- TaNbCo6 (#187), under uniaxial strain of -2.4% in the [0001] direction: DFT-PBEsol lattice constant a 5.130 Å, lattice constant c 3.994 Å, density 11.44 g/cm³, mean distance to the nearest neighbour 2.450 Å, shortest distance from Ta to its first shell of neighbours 2.538 Å, longest distance from Ta to its first shell of neighbours 2.566 Å
- cubic barium zirconium oxide: hybrid DFT (HSE06) theoretical smallest direct gap 4.990 eV [measured: smallest direct gap = 5.3 eV (cubic perovskite, Γ-Γ)]
- Cd3HgTe2Se2 (#6): PET-OMAD-S (machine-learned potential) lowest optical phonon at the zone centre (negative if imaginary) 13.76 cm⁻¹
- HfSi2C3 (#156): SevenNet-0 (machine-learned potential) bulk modulus 196 GPa
- rocksalt titanium(IV) carbide: revPBE density of states at the Fermi level 0.153 states/eV per atom, mean Fermi velocity 5.708 10⁵ m/s
- 2H-copper scandium oxide, (0001) biaxial strain, ε = -2%: DFT-PBEsol mean electron effective mass 1.06 electron masses
- cubic titanium disulphide (#227), 4 GPa: GFN1-xTB (tight binding) (remark: without LO-TO splitting) highest zone-center phonon frequency 366 cm⁻¹
- WMoSe4 (#164): DFT (LDA) theoretical smallest direct gap 1.269 eV [measured: WMoSe4 (alloy, P63/mmc): smallest direct gap = 1.56 eV (optical absorption at room temperature)]
- Li7NbO6 (#146): DFT-PBEsol density 3.078 g/cm³, mean distance to the nearest neighbour 1.921 Å, lattice constant a 5.527 Å, lattice constant c 14.53 Å, mean distance from the Nb site to its 6 nearest neighbours 2.005 Å
- SnMoTe4 (#187): DFT (r2SCAN) density of states within about 0.2 eV of the Fermi level 0.369 states/eV per atom
- CuInSn2O6 (#25), under uniaxial strain of -1.2% in the [001] direction: HSE03 largest spin moment on one atom 0.071 μB
- GeSi2N4 (#6), under uniaxial strain of -1.5% in the [010] direction: DFT-PBEsol lattice constant a 7.764 Å, lattice constant b 2.922 Å, lattice constant c 7.790 Å, density 3.998 g/cm³, mean distance to the nearest neighbour 1.745 Å, shortest distance from Si to its first shell of neighbours 1.722 Å